Simulation summary

When SnCdO3 (C2/m) is calculated with MACE-MPA-0 (machine-learned potential), the wavenumber of the lowest-lying optical phonon at the Brillouin zone centre (negative if imaginary) is -76.63 1/cm.

When Sn3Se2Te (I4/mmm) (at the lattice parameters of Pb3Se2Te) is calculated with PET-OMat-S (machine-learned potential), the wavenumber of the lowest-lying optical phonon at the Brillouin zone centre (negative if imaginary) is -73.59 1/cm.

We ran MACE-MPA-0 (machine-learned potential) on ScRh6AsP3 (P-6) and found that its wavenumber of the lowest-lying optical phonon at the Brillouin zone centre (negative if imaginary) is 54.06 1/cm.

When InHF2 (P4/mmm) (+3% (001) biaxial strain, out-of-plane dimension fixed) is calculated with PBE, the wavenumber of the lowest-lying optical phonon at the Brillouin zone centre (negative if imaginary) is 101.5 1/cm and the ε_∞ (isotropic average) is 2.886.

We ran PET-OMat-S (machine-learned potential) on hcp Zn and found that its wavenumber of the lowest-lying optical phonon at the Brillouin zone centre (negative if imaginary) is 65.58 1/cm.

When InSbSe2Te (R3m) is calculated with PET-OMAD-S+D3(BJ) (machine-learned potential), the wavenumber of the lowest-lying optical phonon at the Brillouin zone centre (negative if imaginary) is 53.60 1/cm.

When AgTh2 (I4/mcm) is calculated with PET-OMat-S (machine-learned potential), the wavenumber of the lowest-lying optical phonon at the Brillouin zone centre (negative if imaginary) is 47.33 1/cm.

When LiH (Fm-3m) (-1% biaxial strain in the (001) plane) is calculated with PBEsol, the wavenumber of the lowest-lying optical phonon at the Brillouin zone centre (negative if imaginary) is 592.6 1/cm, the ε_∞ (isotropic average) is 4.734, the static refractive index n(0) averaged over directions is 2.176 and the double refraction (n_e − n_o) is 0.026. Measurements on unstrained LiH (Fm-3m) find an electronic permittivity of 3.6 (table mostly at 300 K) and a refractive index of 1.9 (prism indices at 436-589 nm extrapolated to infinite wavelength).